At the HSEsol level, the (001) facet of F4 K1 Sm1 (#62) (15.3-Å-thick slab) shows an electron affinity of 2.41 eV. According to DFT-r2SCAN, In_Ti in Pd2 Ti1 (#139) (sublattice concentration 1/9) has a substitutional energy of 0.58 eV. At the DFT-HSE06 level, the (100) facet of Cl5 Cs2 Tl1 (#107) (19.3-Å-thick slab) shows a mean nearest-neighbour distance of 2.792 Å, a film thickness (nucleus to nucleus) of 18.98 Å and a min. internuclear distance of 2.455 Å. At the DFT-r2SCAN level, neutral V_O (next to 1 Ag, 1 Pt and 2 Sc) in Ag1 O4 Pt1 Sc1 (#74) (28-atom simulation cell, with respect to the elemental phases) shows a defect formation energy of 2.67 eV. At the DFT-PBEsol level, neutral V_Ir in Ir1 Y1 Zn4 (#216) (24-atom simulation cell, with respect to the elemental phases) (remark: doubtful) shows a defect formation energy of 2.87 eV. At the optB86b-vdW level, neutral Li_i in Si1 Sn1 (#69) (silicon-rich, 48 atoms/cell) (remark: doubtful: it includes the strain energy of another functional's geometry) shows a defect formation energy of -0.37 eV. At the DFT-r2SCAN level, the (110) facet of Ag1 Pd1 Y2 (#123) (14.9-Å-thick slab) shows a theoretical VBM–CBM gap of 0.00 eV. According to DFT-r2SCAN, neutral Ba_La in Ba1 La1 N1 O1 (#160) (28 atoms per supercell) has an average displacement of first-nearest-neighbor atoms away from the defect site of 0.189 Å and a maximum host-atom displacement of 0.242 Å. At the r²SCAN+rVV10 level, neutral Al_Fe (13-fold site) in Al2 B1 Fe6 (#189) (27 atoms per supercell) shows a DOS within ~0.4 eV of E_F of 0.462 states/eV per atom, a spin polarization near the Fermi level of -53.35 %, a net μ_spin per cell of 39.61 μ_B and a maximum spin magnetic moment on a single atom of 2.627 μ_B. At the DFT (LDA) level, the (010) facet of Ga2 P1 Sb1 (#12) (5.5-Å-thick slab) shows a workfunction of 4.39 eV. At the PET-MAD-S 1.6 (machine-learned potential) level, N1 Ti1 W1 (#109) shows an isotropic shear modulus μ (Hill approximation) of 85.69 GPa, an E_Hill of 229.9 GPa, a C11 of 456.2 GPa, a C12 of 165.5 GPa, a C13 of 212.2 GPa and a C33 of 228.0 GPa. At the MEAM (force field) level, the (110) facet of Fe1 Pt4 (#87) (8.7-Å-thick slab) shows a γ_surf of 2.66 J/m^2. According to DFT-r2SCAN, Pd3ZnIn2 (P4/mmm) has a formation energy per atom of -0.56 eV/atom. At the MS-PBEl level, Pb substituting for Zr (site 1 of 4) in HfZr4MoN6 (P3m1) (1 in 16) (remark: doubtful: it includes the strain energy of another functional's geometry) shows a substitutional energy of 5.82 eV. At the DFT-r2SCAN level, neutral V_Bi in Bi1 Fe1 O4 (#109) (36 atoms per supercell) (remark: doubtful: the cells may be in different spin or electronic states, so their differences needn't come from the stated change) shows an average displacement of first-nearest-neighbor atoms away from the defect site of 0.107 Å and a maximum host-atom displacement of 0.392 Å. According to SevenNet-0 (machine-learned potential), a neutral P vacancy (next to 3 Al and 3 In) in In3AlP4 (R-3m) (32-atom cell, from the pure elements) has a defect formation energy of 1.26 eV. According to HSEsol, a neutral Mg-on-Ba antisite in BaSrMg2Si2 (P4mm) (24-atom cell) has a DOS within ~0.4 eV of E_F of 0.087 states/eV per atom. At the BEEF-vdW level, the (100) facet of Ir1 Ta4 (#87) (10.7-Å-thick slab) shows a workfunction of 4.05 eV. According to DFT-r2SCAN, Cu1 Nb2 Sb3 (#115) has a DOS within ~0.4 eV of E_F of 0.556 states/eV per atom. At the MACE-MPA-0 (machine-learned potential) level, Ba1 C1 I1 N1 O1 (#62) shows a mean atomic volume of 25.6 Å3/atom. In experiments on it, the volume is 23.53 Å³/atom (298 K, diffraction). At the DFT-r2SCAN level, the (11-20) facet of wurtzite GaP (3.8-Å-thick slab) shows a γ_surf of 0.67 J/m^2. When GaP (F-43m) is measured, the surface energy is 0.94 J/m² ((110) face, fracture energy, fracture experiments). According to PBEsol+DMFT, Pd8Ag (I4/mmm) has a largest long-lived d-shell local moment in the paramagnetic state of 0.121 μ_B, a maximum equal-time d-shell moment of 0.719 μ_B and a quasiparticle mass renormalisation of 1.256. According to HSE06+D3(BJ), Bi2In2Te3S3 (Pm) (remark: doubtful) has an enthalpy of mixing ΔH_mix from the R3m end members BiInS3 and BiInTe3 of 44.02 meV atom⁻¹. According to SevenNet-l3i5 (machine-learned potential), Bi3GaO6 (P21/c) has a B_0 of 121 GPa.